SrSnMoO6 [P312], (11-20) surface, 10.7 Å film / PBE / calculated bandgap energy: 1.6 eV
monoclinic GaAl4As3Sb2 [No. 8], Pb(Al) defect (next to 3 As and 1 Sb), site fraction 1/12 / PBE+D3(BJ) (remark: doubtful: it includes the strain energy of another functional's geometry) / substitutional energy: 1.6 eV
orthorhombic Si2CGe [No. 25], V(Si)^0 defect (next to 2 C), 32-atom supercell, referenced to the pure elements / LDA (remark: doubtful: it includes the strain energy of another functional's geometry) / defect formation energy: 1.7 eV
TaWMoP3 [Amm2], (010) surface, 9.7 Å film / PBE / electronic density of states near the Fermi level (within about 0.2 eV): 0.658 states/eV per atom
ReSTe [I-4m2, no. 119], neutral S antisite on the Re site, 24-atom cell / LDA (remark: doubtful) / total spin magnetic moment of the cell: 0.443 Bohr magnetons / largest atomic spin magnetic moment: 0.076 Bohr magnetons
γ-tritin tetranitride, V(Sn)^0 defect (4-fold site), 28 atoms per supercell / HSE06 / calculated largest Eg near the Fermi energy: 0.664 eV / calculated energy separation between the highest filled and lowest empty states: 0.000 eV / total spin magnetic moment of the cell: 4 Bohr magnetons / largest atomic spin magnetic moment: 0.617 Bohr magnetons [experiment: undoped Sn3N4 (γ, spinel, Fd-3m): band gap 1.55 eV]
monoclinic ZrTiNbN3 [No. 5] / r²SCAN / electronic density of states near the Fermi level (within about 0.4 eV): 0.395 states/eV per atom
tetragonal FeSe (iron monoselenide) [No. 129] / rev-vdW-DF2 (remark: doubtful) / average volume per atom: 18 A^3/atom [experiment: volume 19.66 Å³/atom (295 K, diffraction)]
orthorhombic In4PAs3 [No. 25] / revPBE / calculated energy separation between the highest filled and lowest empty states: 0.147 eV
hcp aluminium(11-20) slab, 15.8 Å thick film / PBE / specific surface energy: 1.0 J/m^2 [experiment: Al (Fm-3m): mean surface energy 1.14 J/m² (in ultra high vacuum or helium)]
tetragonal Y2ScInN4 [No. 99] / PET-OMat-S (machine-learned potential) / average volume per atom: 14 A^3/atom
hexagonal LiCl (lithium chloride) [No. 186] / HSE06 / calculated direct gap Eg,dir: 7.258 eV [experiment: LiCl (Fm-3m): band gap 9.33 eV]
orthorhombic Pd5PtGe3 [No. 38] / r²SCAN / calculated bandgap energy: 0.0 eV
B1 silver monochloride(001) slab, 21.8 Å thick film / LDA (remark: doubtful: it includes the strain energy of another functional's geometry) / specific surface energy: 0.4 J/m^2
monoclinic In4GaAlSb6 [No. 6], V(In)^0 defect (site 4 of 4), 24 atoms per supercell / PBE / calculated energy separation between the highest filled and lowest empty states: 0.000 eV
orthorhombic Cs2AgVO4 [No. 36] / PBEsol / volumetric mass density: 5.041 g/cc / avg. NN distance rNN: 2.102 angstrom / lattice parameter a: 6.065 angstrom / unit-cell parameter b: 12.74 angstrom / lattice constant c: 8.328 angstrom / mean nearest-neighbour (NN) distance of silver for a coordination number of 4: 2.275 angstrom
monoclinic Pd2TeSe3 [No. 4], sheet, 2L / r²SCAN (remark: doubtful) / IP: 4.9 eV
tetragonal Ag2LiZn [No. 123] / PET-OMat-S (machine-learned potential) / energy of mixing ΔE_mix (reference states: AgZn and AgLi, both in space group Pm-3m): -49.01 meV/atom
trigonal SnSi5C3Ge3 [No. 156] / PBE / lattice parameter a: 3.597 angstrom / lattice constant c: 17.95 angstrom
trigonal AuCuSn2(11-20) slab [No. 164], 4.3 Å thick film / PBE / work function φ: 4.4 eV
orthorhombic Sn2S3Se [No. 31], sheet, 1 monolayer / r²SCAN+D3(BJ) (remark: doubtful) / E_vac − E_CBM: 5.2 eV
rhombohedral In3Ga2P2As3 [No. 160] / HSE06 / calculated bandgap energy: 0.7 eV
TaNbVN3 [P-6] / PBEsol / lattice parameter a: 5.083 angstrom / lattice constant c: 2.810 angstrom / volumetric mass density: 9.688 g/cc / avg. NN distance rNN: 2.042 angstrom / mean nearest-neighbour (NN) distance of nitrogen for a coordination number of 5: 2.082 angstrom
orthorhombic In2GaP2As [No. 44] / LDA / lattice parameter a: 4.072 angstrom / unit-cell parameter b: 12.17 angstrom / lattice constant c: 5.765 angstrom